DFT results

Compound; Symmetry; System; Theory; Remark; Result; experiment
Na3TeF; Pm-3m, No. 221; under biaxial strain of -1.6% in the (001) plane; r²SCAN; -; "strain energy 2.512 meV atom⁻¹; half-trace of the in-plane stress tensor (compression negative) -1.280 GPa"; -
Mg2Ca2AsS2Cl; Imm2, No. 44; -; r²SCAN+D3(BJ)-ATM; -; "one-third of the trace of the high-frequency dielectric tensor 5.326; polarization-averaged long-wavelength refractive index 2.308"; -
B4AsSb3; R3m, No. 160; -; r²SCAN; -; lowest zone-center optical phonon frequency (negative if imaginary) 79.15 cm-1; -
SnPb4SeTe4; C2/m; +2% uniaxial strain along [001]; HSE; -; "theoretical direct band gap 0.835 eV; strain energy 1.774 meV atom⁻¹; applied uniaxial stress (σ > 0 for tension) 0.881 GPa"; -
IrOsSrSe6; P312, No. 149; -; r²SCAN; doubtful: it relaxed to a cell whose proportions differ from the given one's by over 8%; V/N 24.6 Å3/atom; -
Hf2Se4IBr3; P1, No. 1; -; MACE-MPA-0+D3(BJ) (machine-learned potential); -; bulk modulus 27 GPa; -
Ru3Zr2Hf; P4/mmm, No. 123; -; GGA-PBEsol; -; "lowest zone-center optical phonon frequency (negative if imaginary) 79.53 cm-1; ρab (phonon-limited, 300 K) 6.271 micro-ohm cm; phonon contribution to the c-axis resistivity at 300 K 6.888 micro-ohm cm; total EPC strength λ 0.162; electron mean free path λ (300 K) 34.53 nm"; -
Al4Rh3Cu; Pmmm, No. 47; -; r²SCAN; -; room-temperature resistivity 13.0 micro-ohm cm; -
Li3N; Pm-3m, No. 221; uniaxial strain ε = +1% along [001]; vdW-DF-cx; -; V/N 15.1 Å3/atom; unstrained Li3N (P6/mmm): volume 11.36 Å³/atom (diffraction)
Ca3MgPAsI2; Pm; -; GGA-PBEsol; -; "harmonic mean of the directional hole effective masses 0.544 m₀; G_Hill 19.58 GPa; Young's modulus E in the Hill approximation 49.02 GPa; largest normal-mode wavenumber at the simulation cell's Brillouin-zone center 296.5 cm-1; excess enthalpy over a mechanical mixture of P2/m Ca4PAsI2 and P2/m Mg4PAsI2 -14.22 meV atom⁻¹; isotropic Poisson ratio (VRH) 0.252"; -
Ga2MgSe2Te2; C2, No. 5; under biaxial strain of -1% in the (100) plane; GGA-PBEsol; without LO-TO splitting; highest optical phonon frequency at Γ 270 cm-1; -
RhAl; R-3m; -; r²SCAN; -; "C33 379.7 GPa; C44 115.4 GPa; isotropic Poisson ratio (VRH) 0.269; aggregate compressional wave velocity VP 6.767 km s⁻¹; polycrystalline shear wave velocity 3.804 km s⁻¹; ΘD (elastic) 533.2 K"; -